First-principles data

We ran r²SCAN+rVV10 on B1-phase Ga₀.₇₅Sc₀.₂₅N with B occupying 2.08% of cation sites (fully relaxed, single Ga₃₅Sc₁₂BN₄₈ SQS) (remark: not checked against measurements) and found that its lattice constant a is 4.292 Å.

We ran PBEsol on CrB-type calcium monosilicide (Cmcm, No. 63) (axis convention c < a < b) and found that its lattice constant a is 4.475 Å, its lattice constant b is 10.651 Å and its lattice constant c is 3.862 Å. In experiments on it, a = 4.59, b = 10.795, c = 3.91 Å (diffraction, on the paper's own axes).

We ran LDA on rock salt AlN with Ca on 8.33% of the cation sites and V on 4.17% of the cation sites (stress-free, one quasi-random Al42Ca4V2N48 cell) (remark: not checked against measurements) and found that its lattice constant a is 4.094 Å.

We ran r2SCAN on Ag₃O (P3̄1m, No. 162) and found that its lattice constant a is 5.322 Å and its lattice constant c is 4.972 Å. Experiment gives it a = 5.318, c = 4.951 Å.

We ran PBEsol on polar orthorhombic (Pca21) HfO2 with Gd on 6.25% of the cation sites and compensating vacancies on 1.56% of the O sites ((001) film at -3% biaxial strain, one quasi-random Hf30Gd2O63 cell) (remark: not checked against measurements) and found that its lattice constant a is 5.090 Å, its lattice constant b is 4.885 Å and its lattice constant c is 5.183 Å.

When In-doped polar orthorhombic HfO₂ (Pca2₁) with In on 6.25% of cation sites and charge-compensating vacancies on 1.56% of O sites ((111) growth plane, +2% biaxial strain, disorder represented by a single quasi-random Hf₃₀In₂O₆₃ supercell) is calculated with r²SCAN+rVV10 (remark: not checked against measurements), the lattice constant a is 5.286 Å, the lattice constant b is 5.069 Å and the lattice constant c is 5.088 Å.

We ran r²SCAN+rVV10 on In-alloyed layered hexagonal AlN (buckling fixed at zero) with an overall In cation fraction of 8.33% and layer-by-layer dopant filling of contiguous basal planes (unstrained Al₄₄In₄N₄₈ supercell) (remark: not checked against measurements) and found that its lattice constant a is 3.327 Å and its lattice constant c is 4.232 Å.

We ran r²SCAN+rVV10 on Ca-doped polar orthorhombic HfO₂ (Pca2₁) with Ca on 3.12% of cation sites and charge-compensating vacancies on 1.56% of O sites (fully relaxed, single Hf₃₁CaO₆₃ SQS) (remark: not checked against measurements) and found that its lattice constant a is 5.235 Å, its lattice constant b is 5.021 Å and its lattice constant c is 5.063 Å.

When boron nitride (F4̄3m, No. 216) is calculated with RPBE, the lattice constant a is 3.643 Å. Measurements on it find a = 3.62 Å (zincblende, 298 K).

We ran LDA on h-BN-like GaN with 4.17% Lu substitution on the cation sublattice, layers constrained to be planar (fully relaxed, single Ga₄₆Lu₂N₄₈ SQS) (remark: not checked against measurements) and found that its lattice constant a is 3.305 Å and its lattice constant c is 4.658 Å.

We ran r²SCAN+rVV10 on polar orthorhombic ZrO₂ (space group 29) with a cation-site Ti fraction of 6.25% ((001) growth plane, +3% biaxial strain, disorder represented by a single quasi-random Zr₃₀Ti₂O₆₄ supercell) (remark: not checked against measurements) and found that its lattice constant a is 5.422 Å, its lattice constant b is 5.192 Å and its lattice constant c is 4.998 Å.

We ran PBEsol on (Mg, Hf) co-doped layered hexagonal GaN with 16.7% Mg and 16.7% Hf on the cation sites, layers held flat (fully relaxed, single Ga₃₂Mg₈Hf₈N₄₈ SQS) (remark: not checked against measurements) and found that its lattice constant a is 3.434 Å and its lattice constant c is 4.575 Å.

When silver indium selenide (R3̄m, No. 166) is calculated with PBEsol (remark: the lattice has imaginary phonons at 295 K in one or more functionals), the lattice constant a (hexagonal axes) is 3.939 Å and the lattice constant c (hexagonal axes) is 19.350 Å.

When wurtzite AlN with Ca on 8.33% of the cation sites and Ti on 8.33% of the cation sites ((0001) film at -2% biaxial strain, one quasi-random Al40Ca4Ti4N48 cell) is calculated with r2SCAN (remark: not checked against measurements), the lattice constant a is 3.120 Å and the lattice constant c is 5.103 Å.

When B2 InPd is calculated with r2SCAN, the lattice constant a is 3.268 Å. When it is measured, a = 3.22 Å (CsCl type).

We ran r²SCAN+rVV10 on zinc blende Al0.67Sc0.33N with Be on 8.33% of the cation sites and O on 8.33% of the anion sites (stress-free, one quasi-random Al28Sc16Be4N44O4 cell) (remark: not checked against measurements) and found that its lattice constant a is 4.507 Å.